defect chalcopyrite zinc thiogallate (I4̄) by HSE06@PBE => calculated bandgap energy 3.52 eV
Mn3Fe3GaGe (P4mm), +2.25% biaxial strain in the (001) plane by PBE => calculated bandgap energy 0.00 eV
MoSeTe (C2/m) by rev-vdW-DF2 => calculated bandgap energy 0.71 eV
Si2N2O (Cmc21), -1.2% biaxial strain in the (001) plane by GW (G0W0@PBEsol) => calculated bandgap energy 7.28 eV
LiAg₃O₂ (R3̄m), under 7.5 GPa pressure by LDA => calculated bandgap energy 1.31 eV
SnSe₂O₆ (Pa3̄), -0.75% uniaxial deformation along [001] by HSE06@PBE => calculated bandgap energy 4.71 eV
ordered Zr₀.₅Hf₀.₅Si₀.₅Ge₀.₅ (Pm) by PBEsol => calculated bandgap energy 0.00 eV
WMo3S8 (Pmm2), +1.5% biaxial strain in the (010) plane by HSE06@PBE => calculated bandgap energy 1.15 eV
ilmenite-type magnesium metagermanate, under 3 GPa pressure by revPBE+D3(BJ) => calculated bandgap energy 3.87 eV; vs lab value: MgGeO3 (Pbca) at ambient pressure: optical gap = 5.68 eV (polycrystal, 295 K, diffuse reflectance)
CsCu₂Cl₃ (Cmcm), under biaxial strain of +3% in the (001) plane by PBEsol => calculated bandgap energy 1.93 eV; vs lab value: CsCu2Cl3 (Cmcm): optical gap = 4.33 eV (film, 90 K, optical absorption)
Pb₄As (I4/mmm) by revTPSS => calculated bandgap energy 0.00 eV
NbTiCN (R3m) by AM05 => calculated bandgap energy 0.00 eV
Hf₃GeO₈ (Pm3̄m), fixed Hf₃ZrO₈ cell by PBE+U => calculated bandgap energy 0.00 eV
hexagonal cadmium sulfide, under biaxial strain of +2% in the (0001) plane by HSE06@PBE => calculated bandgap energy 1.91 eV; vs lab value: unstrained CdS (hexagonal, P63mc): band gap = 2.42 eV
ordered AlSb₀.₇₅As₀.₂₅ (P4̄3m) by mBJ => calculated bandgap energy 1.36 eV
AlB₃N₃P (P3m1) by PBE+D3 => calculated bandgap energy 0.00 eV
berndtite (tin disulfide) (P3̄m1), under biaxial strain of -1.6% in the (0001) plane by GW (G0W0@PBE) => calculated bandgap energy 2.19 eV; vs lab value: SnS2 (P-3m1): band gap = 2.2 eV (n-type)
ZrCl4 (P2/c) by r2SCAN+D3(BJ) => calculated bandgap energy 3.97 eV
ordered Mg₀.₅Zn₀.₅O (R3̄m) by GW (G0W0@PBE) => calculated bandgap energy 4.53 eV; vs lab value: Mg0.5Zn0.5O (alloy): band gap = 4.5 eV (film)
ordered W₀.₂₅Mo₀.₇₅STe (Pm), under biaxial strain of +1.5% in the (001) plane by HSE06@PBE => calculated bandgap energy 0.96 eV
lonsdaleite (C) (P63/mmc) by GFN1-xTB (tight binding) => calculated bandgap energy 5.72 eV; vs lab value: C (diamond, Fd-3m): band gap = 5.47 eV
BaInP (I4₁md), under 1.5 GPa pressure by PBE0 (remark: doubtful: the step to a band edge, which was taken from another method's bands, may not hold here) => calculated bandgap energy 0.79 eV
BiScSTe₂ (R3m) by GW (G0W0@PBE) => calculated bandgap energy 0.90 eV
silica (C222₁), under biaxial strain of -1% in the (001) plane by WC => calculated bandgap energy 5.82 eV; vs lab value: unstrained SiO2 (amorphous, fused silica): band gap = 9.0 eV (298 K)
In₃AlGa₂P₃As₃ (P31c) by HSEsol => calculated bandgap energy 0.69 eV
wurtzite aluminum nitride, +1% uniaxial deformation along [112̄0] by revPBE+D3(BJ) => calculated bandgap energy 4.42 eV; vs lab value: unstrained AlN (2H, P63mc): band gap = 6.2 eV (300 K)
MnFe2 (C2/m), -1.6% biaxial strain in the (010) plane by PBEsol => calculated bandgap energy 0.00 eV
CsCu₂I₃ (Cmcm), under biaxial strain of +2.25% in the (010) plane by r2SCAN => calculated bandgap energy 2.57 eV
WMoN2 (P-3m1) by rSCAN => calculated bandgap energy 0.00 eV
Al₂GaP₂As (P3m1), under biaxial strain of +1.5% in the (101̄0) plane by TASK => calculated bandgap energy 1.98 eV
VAsCl, 2D sheet, fixed VAsBr cell by PBE => calculated bandgap energy 0.00 eV
Li₃BiTe₄ (I4̄2m) by HSE06@PBE (remark: doubtful: the step to a band edge, which was taken from another method's bands, may not hold here) => calculated bandgap energy 0.55 eV